Calculated properties

With MACE-MPA-0 (machine-learned potential), we obtain for Sr4CrFeO6 (strontium chromium iron oxide) (C2/m, monoclinic) (-1.6% [001] uniaxial strain) a volume of 15.5 Å³/atom.

With PET-OMat-S (machine-learned potential), we obtain for BInP2 (P3m1, trigonal) (under biaxial strain of +1.5% in the (0001) plane, other dimensions fixed) an energy difference ΔE with respect to the unstrained lattice of 3.863 meV atom⁻¹ and an average in-plane normal stress (+ tensile, − compressive) of 2.186 GPa.

With DFT (PBEsol), we obtain for Y2Mn3OsSi4 (yttrium manganese osmium silicide) (P-4m2, tetragonal) a min. optical phonon freq. at Γ (imag. as negative) of 104.0 cm⁻¹.

Calculations on alpha-cristobalite GeO2 (P41212) with DD-r2SCANH yield a calculated E_g of 7.88 eV. Experiment gives GeO2 (rutile, P42/mnm) a band gap of 4.68 eV (10 K, optical absorption).

With DFT (r2SCAN), we obtain for AlIn5P4Sb2 (Pm, monoclinic) a ΔH_f of -0.31 eV per atom.

Calculations on the Ta-Cu-Co-Ni compound Ta2CuCo3Ni2 (Cmmm, orthorhombic) with AM05 yield a calculated E_g of 0.00 eV.

With vdW-DF-cx, we obtain for the V-Ir-Zn compound VIr2Zn (P4/mmm, tetragonal) an electronic DOS in a window of about ±0.2 eV centered on the Fermi energy of 0.744 states/eV per atom and an average Fermi velocity of 4.951 10⁵ m/s.

Calculations on RbPrSe2 (rubidium praseodymium selenide) (R-3m, rhombohedral) (under 0.5 GPa) with DFT (PBEsol) yield a volume strain ε_V of -0.924 %.

Calculations on VSn4Te10 (P-3m1) (-3% uniaxial strain along [11-20]) with HISS yield a magnetic moment of 0.14 Bohr magnetons per atom.

With hybrid DFT (HSE06), we obtain for Cd3Zn2Te5 (cadmium zinc telluride) (Cm, monoclinic) (remark: doubtful: the k-mesh, or the interpolation on it, may be too coarse) a calculated E_g of 1.71 eV. In the lab, Zn0.40Cd0.60Te (alloy, F-43m) shows a band gap of 1.84 eV (film, 4.5 K, exciton photoluminescence plus binding energy).

With MACE-MPA-0 (machine-learned potential), we obtain for the Cu-Co compound CuCo5 (Cmmm, orthorhombic) (+0.75% biaxial strain parallel to (100)) an energy difference ΔE with respect to the unstrained lattice of 0.900 meV atom⁻¹ and an average in-plane normal stress (+ tensile, − compressive) of 1.693 GPa.

With SCAN, we obtain for Br2Cl4SeTl2 (I4/mmm, tetragonal) (+3% biaxial strain parallel to (001)) an average electron effective mass of 0.57 m_0.

Calculations on CSbV2 (P6_3/mmc, hexagonal) (+1.5% biaxial strain parallel to (0001)) with DFT (r2SCAN) yield a volume of 13.8 Å³/atom.

Calculations on double perovskite Cl6Cs2KTb with TASK yield a magnetic moment of 0.60 Bohr magnetons per atom.

With HSE06+D3(BJ), we obtain for InSbTe3 (P3m1, trigonal) (remark: doubtful: it includes the strain energy of another functional's geometry) a ΔH_f of -0.22 eV per atom.

Calculations on Heusler Co2MnSi (Fm-3m, cubic) with WC yield an electronic DOS in a window of about ±0.2 eV centered on the Fermi energy of 0.305 states/eV per atom, an average Fermi velocity of 5.076 10⁵ m/s, a spin polarization ratio near the Fermi energy of 98.78 % and a largest atomic spin magnetic moment of 2.858 μ_B. In the lab, it shows an ordered moment of 3.57 μB (Heusler, for Mn).